| Compound | Space group | System | Theory | Remark | V/N [A^3/atom] | observed |
|---|---|---|---|---|---|---|
| MgNaAsO4 | I-4, #82 | at 20 GPa | PET-OMat-S (machine-learned potential) | - | 11.6 | - |
| MnCoCaGe2 | I-4m2, #119 | +0.5% biaxial strain in the (001) plane | r2SCAN | - | 17.8 | - |
| IrBaSiO6 | P312, #149 | -1% uniaxial strain along [11-20] | r²SCAN+rVV10 | - | 13.7 | - |
| GaRuZn | Cmcm, #63 | - | r²SCAN-L | - | 14.1 | - |
| chalcopyrite BeGeN2 | - | +0.8% biaxial strain in the (100) plane | LDA | - | 9.2 | - |
| Ag5Pt | P-6m2, #187 | - | r²SCAN-L | - | 17.2 | - |
| PbCl4 | C2/c, #15 | - | HSE06+D3(BJ) | - | 30.2 | volume 30.40 Å³/atom (150 K, diffraction) |
| SnCo2Ge2 | P-3m1, #164 | - | TM | doubtful: the cell isn't fully relaxed | 14.9 | - |
| CdCa4Ba | P4/mmm, #123 | +3% biaxial strain in the (001) plane | AM05 | - | 37.9 | - |
| Ba2BiSbO6 | R-3 | - | r2SCAN | - | 15.7 | volume 15.66 Å³/atom (diffraction) |
| GaInAg2SeTe3 | P1, #1 | at 2 GPa | r2SCAN | - | 29.6 | - |
| CdSn4S3Se2 | I4mm, #107 | - | SevenNet-0 (machine-learned potential) | - | 25.8 | - |
| Al4TaY | F-43m, #216 | - | SCAN | - | 17.6 | - |
| Ga3AlZn2O8 | R-3m, #166 | - | r²SCAN+D3(BJ)-ATM | - | 10.0 | - |
| Ag2CuSr3As3 | R32, #155 | -3% biaxial strain in the (10-10) plane | HSE12s | - | 23.5 | - |
| Ga3Co4Mn | R-3m, #166 | -2.4% biaxial strain in the (0001) plane | PBEsol | - | 11.0 | - |